Calculated properties

wurtzite MgTe in P63mc, neutral Li interstitial, 36-atom cell / PBE+D3(BJ) / computed largest gap near EF: 2.344 eV / computed occupied-unoccupied gap: 0.000 eV; vs experimental value: undoped MgTe (β, wurtzite, P63mc): band gap = 3.49 eV (direct)
SnSiGeO6 in P1, neutral point defect H_i, 27-atom host supercell / PBEsol / computed largest gap near EF: 2.518 eV / computed occupied-unoccupied gap: 0.000 eV
spinel MgRh2O4 in Fd-3m / LAK / computed largest gap near EF: 1.777 eV / computed occupied-unoccupied gap: 1.777 eV
GeSi2 in P3m1 / HSE06@PBE / computed largest gap near EF: 1.001 eV / computed occupied-unoccupied gap: 1.001 eV
HfSe2 in P-3m1, at a (0001) biaxial strain of -0.5% / PBE / computed largest gap near EF: 0.223 eV / computed occupied-unoccupied gap: 0.223 eV; vs experimental value: unstrained HfSe2 (P-3m1): band gap = 1.13 eV
CdZnSSe in Pmm2 / r2SCAN / computed largest gap near EF: 1.451 eV / computed occupied-unoccupied gap: 1.451 eV; vs experimental value: Cd0.5Zn0.5S0.5Se0.5 (wurtzite, P63mc): band gap = 2.43 eV (film, 300 K, optical transmission)
Mg2ZnO3 in I4/mmm, under +0.75% of biaxial strain in the (001) plane / SCAN / computed largest gap near EF: 3.049 eV / computed occupied-unoccupied gap: 3.049 eV
rutile NiF2 in P42/mnm, neutral point defect H_i, 24-atom host supercell / PBE / computed largest gap near EF: 1.139 eV / computed occupied-unoccupied gap: 0.000 eV; vs experimental value: undoped NiF2 (P42/mnm): band gap = 9.0 eV
Al8As7Sb in C2, point defect Sn_As (site 1 of 4), 3.57% Sn doping / B3LYP / computed largest gap near EF: 1.238 eV / computed occupied-unoccupied gap: 0.989 eV / net spin magnetic moment per cell: 1 μ_B / largest atomic spin magnetic moment: 0.196 μ_B
InScZnO4 in R3m, neutral point defect In_Zn, 49-atom host supercell / rev-vdW-DF2 / computed largest gap near EF: 1.814 eV / computed occupied-unoccupied gap: 0.000 eV
zinc-blende BN, zinc-on-boron substitution, site fraction 1/27 / LDA+U / computed largest gap near EF: 3.929 eV / computed occupied-unoccupied gap: 0.000 eV; vs experimental value: undoped BN (cubic, F-43m): band gap = 6.0 eV (uncertainty 0.5 eV, X-ray emission spectra)
Al5PAs4 in R3m, point defect Ge_P, 1 in every 4 substituted / PBE / computed largest gap near EF: 1.170 eV / computed occupied-unoccupied gap: 0.000 eV
Mg3ZnO4 in Pm-3m, neutral point defect V_O (next to 6 Mg), 32-atom host supercell / PBEsol / computed largest gap near EF: 1.269 eV / computed occupied-unoccupied gap: 1.269 eV
B3P2Sb in P3m1 / LDA / computed largest gap near EF: 0.247 eV / computed occupied-unoccupied gap: 0.247 eV
Hf2ZrTiO8 in I-42m / r2SCAN / computed largest gap near EF: 3.801 eV / computed occupied-unoccupied gap: 3.801 eV
SiGe5N8 in Pm, point defect Bi_Ge (site 5 of 5), 1 in every 10 substituted / PBE / computed largest gap near EF: 0.814 eV / computed occupied-unoccupied gap: 0.000 eV
Ga2Al4PAs5 in P3m1, point defect Si_As (site 5 of 5), 1 in every 15 substituted / PBE / computed largest gap near EF: 0.910 eV / computed occupied-unoccupied gap: 0.000 eV
Ge5Si3 in P1, neutral point defect Si_Ge (site 7 of 10), 32-atom host supercell / RPBE / computed largest gap near EF: 0.349 eV / computed occupied-unoccupied gap: 0.349 eV
K2PdCl4 in P4/mmm, at a (001) biaxial strain of +0.75% / PBEsol / computed largest gap near EF: 1.918 eV / computed occupied-unoccupied gap: 1.490 eV; vs experimental value: unstrained K2PdCl4 (P4/mmm): optical gap = 1.83 eV (single crystal, 8 K, optical absorption)
Na2AgSb in Cmcm, point defect Ge_Sb, 12.5% Ge doping / PBE / computed largest gap near EF: 0.384 eV / computed occupied-unoccupied gap: 0.000 eV
willemite-II Si3N4 in I-43d, neutral Si vacancy, 28-atom cell / MS2 / computed largest gap near EF: 3.169 eV / computed occupied-unoccupied gap: 0.481 eV; vs experimental value: undoped Si3N4 (amorphous): band gap = 5.0 eV (approximate value)
Pb2ZrTiO6 in Amm2 / PBE / computed largest gap near EF: 2.293 eV / computed occupied-unoccupied gap: 2.293 eV
hexagonal CdTe, neutral point defect Cd_i, 36-atom host supercell / AM05 / computed largest gap near EF: 0.248 eV / computed occupied-unoccupied gap: 0.178 eV; vs experimental value: CdTe (P63mc): band gap = 1.47 eV (film, UV-Vis absorption)
W2Mo2Se7Te in P3m1, neutral point defect W_Mo (site 1 of 2), 36-atom host supercell / vdW-DF-C09 / computed largest gap near EF: 0.585 eV / computed occupied-unoccupied gap: 0.585 eV
GeSi2N4 in P21/m, point defect Se_N (site 3 of 4), 1 in every 16 substituted / mBJ / computed largest gap near EF: 1.565 eV / computed occupied-unoccupied gap: 0.973 eV
Pb2SSe in R-3m, point defect Bi_Pb, +1.5% biaxial strain in the (0001) plane (cubic {111}), 1 in 14 substituted / SCAN / computed largest gap near EF: 0.547 eV / computed occupied-unoccupied gap: 0.000 eV; vs experimental value: undoped PbS0.5Se0.5 (alloy, Fm-3m): band gap = 0.33 eV (300 K)
Al2InGaSe4, neutral point defect V_Al (next to 1 In and 3 Se) in a sheet, 32-atom host supercell / PBEsol (remark: doubtful: the moment doesn't fit the electron count, so bands are partly filled on this k-mesh) / computed largest gap near EF: 1.154 eV / computed occupied-unoccupied gap: 0.000 eV
GaB4P5 in Cm, point defect Be_B (site 2 of 4), 1 in every 12 substituted / LDA / computed largest gap near EF: 0.495 eV / computed occupied-unoccupied gap: 0.000 eV
zincblende GaAs / r2SCAN / computed largest gap near EF: 0.914 eV / computed occupied-unoccupied gap: 0.914 eV; vs experimental value: band gap = 1.43 eV (zincblende)
zincblende MgSe / HSE06 / computed largest gap near EF: 3.653 eV / computed occupied-unoccupied gap: 3.653 eV; vs experimental value: band gap = 4.05 eV (zinc blende, 300 K)
cubic ZnZrF6, neutral point defect V_Zr, 32-atom host supercell / HSE06 / computed largest gap near EF: 6.196 eV / computed occupied-unoccupied gap: 0.000 eV / net spin magnetic moment per cell: 4 μ_B / largest atomic spin magnetic moment: 0.432 μ_B
Ru4GeSi3 in R3, point defect Ga_Ge, 1 in every 4 substituted / r2SCAN / computed largest gap near EF: 0.241 eV / computed occupied-unoccupied gap: 0.000 eV